Simulation summary

cubic boron monoarsenide, (001) plane strained biaxially by -2.4% by GW (G₀W₀@PBE) → calculated energy gap 1.6 eV; vs measured: unstrained BAs (zincblende, F-43m): band gap 1.82 eV
CuPt-ordered Ga₀.₅Al₀.₅As by HSE03 → calculated energy gap 1.7 eV
SrZn₂Sb₂ (P3̄m1), uniaxial strain ∥ [112̄0]: +1.5% by RPBE → calculated energy gap 0.0 eV; vs measured: unstrained SrZn2Sb2 (P-3m1): band gap 0.27 eV (polycrystal, thermal gap from the Seebeck maximum)
HfZrAs3Se (P4mm), +3% biaxial strain in the (110) plane, other dimensions held by r²SCAN → calculated energy gap 0.0 eV
GdPt₄In (F4̄3m) by r²SCAN → calculated energy gap 0.0 eV
rutile-type manganous fluoride, under biaxial strain of +3.6% in the (001) plane, other dimensions fixed by HSE03 (remark: not the ground state) → calculated energy gap 3.7 eV; vs measured: unstrained MnF2 (rutile, P42/mnm): band gap 9.0 eV
tetragonal silicon(IV) sulfide by GLLB-SC → calculated energy gap 5.5 eV
ordered Hf₀.₅Zr₀.₅N (P4/mmm), (001) plane strained biaxially by -0.8% by PW91 → calculated energy gap 0.0 eV
GeBiSb₃Te₇ (P3m1), (0001) plane strained biaxially by -1.5% by rev-vdW-DF2 → calculated energy gap 0.2 eV
MgTe (Fm-3m), started as P3121 by DFT-LDA → calculated energy gap 0.4 eV; vs measured: MgTe (phase not stated): band gap 3.49 eV
ordered Ca₀.₅Sr₀.₅ZrO₃ (P4/mmm), pressurized to 15 GPa by optB88-vdW → calculated energy gap 3.4 eV
Zn₂Sc₃AlO₈ (R3̄m), keeping the Zn₂Ga₃AlO₈ lattice by PBEsol+U → calculated energy gap 3.8 eV
MgZnHgTe₃ (Imm2) by HSE06@PBE → calculated energy gap 1.5 eV
Na₃CoO₃ (I4̄3m), uniaxial strain ∥ [001]: -2.25% by GGA-PBE → calculated energy gap 0.7 eV
CoNi₃ (I4/mmm) by r²SCAN → calculated energy gap 0.0 eV
TaSbO₅ (I4mm), pressurized to 12 GPa by PBE0@PBE → calculated energy gap 4.5 eV
Nb3Ir (Pm-3n) by vdW-DF-cx → calculated energy gap 0.0 eV; vs measured: band gap 0 eV (A15, a metal, no gap)
LiCo₆Ge₃Si₃ (P6̄m2), pressurized to 3 GPa by RPBE → calculated energy gap 0.0 eV
Cd3Sn2CuO6 (P4mm) by DFT-LDA → calculated energy gap 0.0 eV
ordered Ba₀.₅Sr₀.₅TiO₃ (Amm2) by HSE → calculated energy gap 3.5 eV; vs measured: Ba0.5Sr0.5TiO3 (alloy, Pm-3m): optical gap 3.96 eV (film)
Ca₂OTe (R3̄m) by r²SCAN → calculated energy gap 1.0 eV
Ag₂Li₃Cl₄Br (R3m) by GGA-PBE → calculated energy gap 1.9 eV
Cd₆S₃SeTe₂ (P3m1) by mBJ → calculated energy gap 1.1 eV
dimanganese diphosphate (P2₁/c), (001) plane strained biaxially by +0.8% by HSE (remark: not the ground state) → calculated energy gap 4.6 eV